Task: estimate the DFT-r2SCAN result for orthorhombic Mo7Sc16AgO48 (space group Fmmm).
Answer: volume 11.7 Å³/atom

Q: What does DFT-r2SCAN give for rhombohedral ordered Hf1.5Zr0.5C (space group R-3m)?
A: The volume is 16.6 Å³/atom.

Task: estimate the DFT-r2SCAN result for rock salt BiGd.
Answer: volume 32.5 Å³/atom

Q: What does r²SCAN+rVV10 give for orthorhombic Ga3IrLa4 (space group Pmm2)?
A: The volume is 26.4 Å³/atom.

Task: estimate the DFT-r2SCAN result for tetragonal ZrMgN2 (space group I41/amd).
Answer: volume 11.4 Å³/atom

Q: What does DFT-r2SCAN give for Er5Si3 (space group P63/mcm)?
A: The volume is 23.5 Å³/atom.

Q: What does DFT-r2SCAN give for triclinic Pd13B2 (space group P-1)?
A: The volume is 14.1 Å³/atom.

Task: estimate the r²SCAN+rVV10 result for hexagonal Rh6CaSb4 (space group P-6m2).
Answer: volume 18.0 Å³/atom

Q: What does r²SCAN+rVV10 give for rhombohedral ordered Ga1.5Al0.5O3 (space group R-3)?
A: The volume is 9.6 Å³/atom.

Q: What does DFT-r2SCAN give for hexagonal Ga2Pt3Na (space group P6/mmm)?
A: The volume is 17.6 Å³/atom.

Task: estimate the DFT-r2SCAN result for Zn2Al2S5 (space group P21).
Answer: volume 20.8 Å³/atom

Q: What does r²SCAN+rVV10 give for LiAlGeS4 (space group I-4)?
A: The volume is 21.0 Å³/atom.

Q: What does DFT-r2SCAN give for orthorhombic perovskite CoDyO3?
A: The volume is 10.2 Å³/atom.
Experiment gives it a volume of 10.35 Å³/atom (diffraction).

Q: What does DFT-r2SCAN give for rhombohedral NpTm6O12 (space group R-3)?
A: The volume is 13.3 Å³/atom.

Task: estimate the DFT-r2SCAN result for orthorhombic ZnTi2N (space group Cmcm).
Answer: volume 12.6 Å³/atom

Q: What does HSE06+D3 give for rhombohedral MgBi2S4 (space group R-3m)?
A: The volume is 22.6 Å³/atom.

Task: estimate the DFT-HSE06 result for wolframite-type MoMgO4 (space group P2/c).
Answer: volume 10.8 Å³/atom
Experiment gives MoMgO4 (C2/m) a volume of 13.23 Å³/atom (293 K, diffraction).

Q: What does DFT-r2SCAN give for monoclinic Sn3IrCa3 (space group C2/m)?
A: The volume is 26.7 Å³/atom.

Task: estimate the r²SCAN+D4 result for tetragonal TaTiSe (space group P4/nmm).
Answer: volume 18.7 Å³/atom

Task: estimate the r²SCAN+D4 result for hcp Tm (space group P63/mmc) (no spin).
Answer: volume 30.1 Å³/atom
Experiment gives Tm (P63/mmc) a volume of 30.27 Å³/atom (diffraction).

Q: What does HSE06+D3 give for chalcopyrite InAgSe2?
A: The volume is 26.9 Å³/atom.
Measurements on InAgSe2 (I-42d) find a volume of 27.27 Å³/atom (diffraction).

Q: What does r²SCAN+rVV10 give for tetragonal SnIn2ZnSb4 (space group I-4)?
A: The volume is 32.8 Å³/atom.

Q: What does DFT-r2SCAN give for orthorhombic ScCuBaS3 (space group Cmcm)?
A: The volume is 21.4 Å³/atom.

Q: What does HSE06+D3 give for tetragonal ordered InSb0.5As0.5 (space group I-42d)?
A: The volume is 30.2 Å³/atom.